{"formula": "cubic Mg2Sb", "sg": "Fm-3m, cubic", "xc": "r2SCAN", "remark": "without LO-TO splitting", "top zone-centre optical mode [1/cm]": 183}
{"formula": "dolomite (C2CaMgO6)", "xc": "PBEsol", "remark": "without LO-TO splitting", "top zone-centre optical mode [1/cm]": 1442, "expt.": "highest zone-centre phonon 1441 cm⁻¹ (295 K, Raman)"}
{"formula": "NbP", "sg": "P-6m2", "xc": "optB88-vdW", "remark": "without LO-TO splitting", "top zone-centre optical mode [1/cm]": 356, "expt.": "NbP (I41md): highest zone-centre phonon 391 cm⁻¹ (single crystal, Raman at room temperature)"}
{"formula": "cubic InPd2Y", "sg": "Fm-3m, cubic", "xc": "PBEsol", "remark": "without LO-TO splitting", "top zone-centre optical mode [1/cm]": 175}
{"formula": "ZrTa3C4", "sg": "Pmmm", "xc": "PBEsol", "remark": "without LO-TO splitting", "top zone-centre optical mode [1/cm]": 674}
{"formula": "CsCl-type RuZr", "case": "under biaxial strain of -3% in the (001) plane", "xc": "r2SCAN", "remark": "without LO-TO splitting", "top zone-centre optical mode [1/cm]": 202}
{"formula": "hexagonal CuNb", "sg": "P63/mmc, hexagonal", "xc": "vdW-DF2", "remark": "without LO-TO splitting", "top zone-centre optical mode [1/cm]": 291}
{"formula": "chalcopyrite copper gallium diselenide", "sg": "I-42d, tetragonal", "xc": "PET-OMAD-S (machine-learned potential)", "remark": "without LO-TO splitting", "top zone-centre optical mode [1/cm]": 239, "expt.": "highest zone-centre phonon 257 cm⁻¹ (polarised infrared reflectivity)"}